DFT results

revTPSS predicts that an isolated sheet of 2H-WSSe (space group P63mc) (3-layer-thick film) (remark: doubtful) has an ionization potential (IP) of 3.8 eV.

AM05 gives the (001) face of titania (space group Pnma) (slab thickness = 13.6 Å) an ionization potential (IP) of 6.2 eV. When TiO2 (P42/mnm) is measured, the ionisation energy is 7.36 eV (single crystal, (001) face, photoelectron spectroscopy).

PBE+D3 gives an isolated sheet of Li3AlGa2S6 (space group C2) (2-layer-thick film) an ionization potential (IP) of 6.8 eV.

revPBE gives the (11-20) face of AlBAsSb (space group R3m) (slab thickness = 7.8 Å) an ionization potential (IP) of 4.9 eV.

DFT (PBE) predicts that the (11-20) face of MgZnO2 (space group R3m) (slab thickness = 6.5 Å) has an ionization potential (IP) of 5.6 eV.

hybrid DFT (HSE06) predicts that the (11-20) face of ScInO3 (space group R-3) (slab thickness = 10.7 Å) has an ionization potential (IP) of 7.5 eV.

PBE+D3(BJ) predicts that an isolated sheet of BiInSe3 (space group C2/m) (2-layer-thick film) has an ionization potential (IP) of 5.7 eV.

DFT (PBE) predicts that the (100) face of In2GaNAs2 (space group Imm2) (slab thickness = 7.8 Å) has an ionization potential (IP) of 4.9 eV.

PBE+D3(BJ) predicts that a sheet of 3R-MoSSe (space group R3m) (2 layers) (remark: doubtful) has an ionization potential (IP) of 4.5 eV.

hybrid DFT (HSE06) gives the (100) face of InAl2P2As (space group Imm2) (slab thickness = 8.0 Å) an ionization potential (IP) of 5.9 eV.

PBEsol+D3 gives the (010) face of In4GaAs2Sb3 (space group Cm) (slab thickness = 4.4 Å) an ionization potential (IP) of 4.9 eV.

HSE06@PBE gives the (0001) surface of alpha-quartz SiO2 (space group P3121) (7.3 Å film) an ionization potential (IP) of 9.9 eV. In experiments on SiO2 (amorphous), the ionisation energy is 9.4 eV.

DFT-LDA predicts that the (100) surface of Al5P4As (space group I-4) (4.4 Å film) has an ionization potential (IP) of 5.4 eV.

DFT (PBEsol) predicts that a (100)-oriented film of LaZnSbO (~8 Å thick, indexed on the ordered crystal's axes, outermost Sb replaced by P) has an ionization potential (IP) of 2.8 eV.

DFT (PBEsol) predicts that the (010) face of Sc3AlN4 (space group C2/m) (slab thickness = 7.7 Å) has an ionization potential (IP) of 3.5 eV.

PBE+D4 gives the (11-20) face of In2CTe (space group R3m) (slab thickness = 8.0 Å) an ionization potential (IP) of 4.8 eV.